Simulation summary

At the r2SCAN level, ErCoO3 (space group Pnma) shows a ΔEf of -2.7 eV atom⁻¹. According to HSE06, Rb2AgF4 (space group Cmce) has a computed band gap Eg of 2.2 eV. According to r2SCAN, B1 Be1 H5 (space group C2) has a computed band gap Eg of 6.2 eV. According to HSE06, Cs1 F6 Hf1 Na1 (space group F-43m) has a computed direct gap Eg^dir of 9.45 eV, a D_calc of 4.31 g/cm3 and an energy relative to competing phases of 16 meV atom⁻¹. At the HSE06 level, N3 Ta1 Zn2 (space group Cmc2_1) shows a computed direct gap Eg^dir of 3.57 eV. According to HSE06, Na3 O4 P1 (space group P-43n) has a computed band gap Eg of 5.7 eV. According to PBE, Mn3Fe2OsPt4 (space group P4/mmm) has a ΔEf of -0.3 eV atom⁻¹. According to r2SCAN, Co4 P2 Zr1 (space group P4_2/mnm) has a net magnetic moment μ of 0.0 μB/atom. At the r2SCAN level, H3 Lu1 Rh1 (space group P4/nmm) shows a volume of 9 A^3/atom. According to r2SCAN+U, F6 Fe1 Li1 Na2 (space group P2_1/c) has a volume of 11 A^3/atom. According to PBE, As1 Cr1 S1 (space group Pmn2_1) has a ΔEf of -0.4 eV atom⁻¹. According to r2SCAN, rock-salt NdSb has a bulk modulus B of 59 GPa. At the HSE06+D3 level, B1 F1 O1 (space group Cmc2_1) shows a net magnetic moment μ of 0.0 μB/atom. At the DD-r2SCANH with spin-orbit coupling level, Ba3 Ge1 Hf2 O9 (space group P-3m1) shows a computed band gap Eg of 6.5 eV. At the r2SCAN level, Al4 Au4 U1 (space group I4/mmm) shows a ΔEf of -0.5 eV atom⁻¹. At the HSE06 level, Cs2 S4 Si1 Zn1 (space group Imm2) shows a computed direct gap Eg^dir of 4.24 eV, a D_calc of 3.17 g/cm3 and an energy relative to competing phases of 6 meV atom⁻¹. At the HSE06 level, Ho4 O9 Sr3 (space group R3) (remark: 4f levels left out) shows a computed direct gap Eg^dir of 5.17 eV. According to an optimally tuned hybrid (PBE-based), Cs1 Cu1 Se4 W1 (space group I-4) has a tuned fraction of short-range exact exchange of 23.6 % and a spread of the WF selected for tuning of 3.01 Å². At the r2SCAN level, Mo2P3 (space group P-6m2) shows a computed band gap Eg of 0.0 eV. At the r2SCAN level, Pb2MnO4 (space group P42/mbc) shows a D_calc of 8.22 g/cm3, an energy relative to competing phases of 36 meV atom⁻¹ and an E_coh per atom of 4.47 eV atom⁻¹. According to PBE, Co7 Mn6 (space group R-3m) has a volume of 12 A^3/atom. At the r2SCAN level, In2 La1 Rh3 (space group P6/mmm) shows a net magnetic moment μ of 0.0 μB/atom. According to r2SCAN, Ca2 Hg1 Pt2 (space group Immm) has a D_calc of 10.01 g/cm3, an energy relative to competing phases of -28 meV atom⁻¹, an E_coh per atom of 4.08 eV atom⁻¹ and a D(EF) of 0.42 per eV per atom. According to r2SCAN, massicot (PbO) has a volume of 20 A^3/atom. When PbO (Pbcm) is measured, the volume is 19.30 Å³/atom (diffraction). At the a study of an altermagnet's splitting in HSE06 (with r2SCAN+U's k-mesh correction) level, F1 Fe2 Ge1 O4 (space group C2/c) (remark: from a coarse k-mesh) shows a mean altermagnetic spin-splitting energy calculated with the HSE06 hybrid functional of 0.214 eV. At the r2SCAN level, Ag4 Ba1 K1 (space group P6/mmm) shows a volume of 30 A^3/atom. According to r2SCAN, In1 Pt1 Sc1 (space group P-62m) (spin polarization neglected) has a volume of 19 A^3/atom. According to r2SCAN, O9 Sr4 Ta2 (space group C2/c) has a computed direct gap Eg^dir of 4.35 eV. According to PBE, La2CuSbS5 (space group Ima2) has a ΔEf of -1.3 eV atom⁻¹. At the r2SCAN level, Ra2YBiO6 (space group Fm-3m) shows a volume of 16 A^3/atom. According to r2SCAN, Mn1 Na5 S4 (space group P-42m) has a net magnetic moment μ of 0.4 μB/atom. At the r2SCAN level, Ge1 Ir1 Mn2 (space group I4/mmm) shows a net magnetic moment μ of 0.0 μB/atom.